Formula & Space group & Case & Theory & Remark & Average volume per atom [Å³ per atom] & experiment \\
\hline
Hf$_4$Y$_3$LaO$_{14}$ & R$\bar{3}$m & ε$_{biax}$ = -0.5% in the (0001) plane & r2SCAN & - & 13.1 & - \\
PdGeS & Pca2$_1$ & ε$_{biax}$ = +1.5% in the (010) plane & PBEsol & - & 17.1 & - \\
AuK$_2$Cs$_3$P$_2$ & R$\bar{3}$m & - & HSE06 & - & 35.2 & - \\
Ga$_{12}$AuPtSr$_2$ & I4/mmm & ε$_{biax}$ = +1% in the (100) plane & PBEsol & - & 19.6 & - \\
InGaAs2 & R-3m & -0.75% biaxial strain in the (11-20) plane & CHGNet 0.3.0 (machine-learned potential) & - & 22.0 & - \\
NbV$_5$Ta & P$\bar{1}$ & under 10 GPa & r2SCAN & - & 14.0 & - \\
SbSe$_2$ & C2/m & ε$_{biax}$ = +3% in the (001) plane & rev-vdW-DF2 & - & 29.7 & - \\
NiCaO$_2$ & P4/mmm & under 4 GPa & rigid-ion Morse (force field) & doubtful: it relaxed to a cell whose proportions differ from the given one's by over 8% & 11.7 & - \\
Zn$_2$Cd$_2$SeTe$_3$ & Amm2 & - & PET-OMat-S+D3(BJ) (machine-learned potential) & - & 29.8 & - \\
Ca2ScSbO6 & Fm-3m & - & PBEsol & - & 12.6 & - \\
CoPt3 & Pm-3m & +2% biaxial strain in the (110) plane & PET-OMat-S (machine-learned potential) & - & 15.0 & unstrained CoPt3 (Pm-3m): volume = 14.06 Å³/atom (diffraction) \\
AlGa$_5$N$_3$As$_3$ & P3m1 & ε$_{biax}$ = +1.2% in the (0001) plane & r2SCAN & - & 16.8 & - \\
SnMg$_3$F$_2$ & Cmcm & under 1 GPa & PBEsol & - & 16.4 & - \\
In$_4$NAs$_2$Sb & P$\bar{4}$m2 & - & PBEsol & - & 25.8 & - \\
rock-salt YSe & Fm$\bar{3}$m & - & M06-SX & - & 23.8 & volume = 23.76 Å³/atom (diffraction) \\
AuMo$_4$GeC$_2$ & P$\bar{6}$m2 & - & r²SCAN+SOC & - & 13.6 & - \\
ZnCu$_6$Ni & P4/mmm & ε$_{biax}$ = +0.75% in the (001) plane & optPBE-vdW & - & 12.3 & - \\
Au$_5$Ta & P4/mmm & uniaxially strained by -0.75% along [100] & EAM (force field) & - & 17.3 & - \\
TiHfCN & P4/mmm & - & r2SCAN & - & 11.0 & - \\
NiCoCe$_2$N & P4/mmm & - & PBEsol & - & 16.7 & - \\
Co$_2$Ru$_3$Mo & P$\bar{6}$m2 & - & mBEEF & doubtful & 12.9 & - \\
Cu$_5$Ag$_3$ & P2/m & - & PBEsol & - & 13.5 & - \\
SnV$_3$O$_8$ & P2 & ε$_{biax}$ = +1.5% in the (100) plane & r2SCAN & - & 10.4 & - \\
Hf$_3$SSe$_3$Te$_2$ & Cm & ε$_{biax}$ = +1.6% in the (100) plane & rev-vdW-DF2 & - & 26.7 & - \\
MnBeS$_2$ & I$\bar{4}$2d & - & LAK & - & 18.1 & - \\
CrIn$_2$TeO$_8$ & Cmmm & - & PET-OMat-S (machine-learned potential) & - & 12.2 & - \\
BaYSb & I4/mmm & - & r2SCAN & - & 36.4 & - \\
Ba2TlPCl2 & P-6m2 & +3% biaxial strain in the (0001) plane & MS2 & - & 36.2 & - \\
tetragonal CaTiO3 & I4/mcm & - & PET-OMat-S (machine-learned potential) & - & 11.5 & volume = 11.76 Å³/atom (298 K, diffraction) \\
Hf$_2$Te & C2/m & ε$_{biax}$ = +2% in the (001) plane & r2SCAN & - & 24.7 & - \\
NaRb$_2$NF$_6$ & Fm$\bar{3}$m & - & r2SCAN & - & 13.9 & - \\
NaIF6 & R-3m & - & PET-MAD-S 1.6 (machine-learned potential) & - & 16.8 & - \\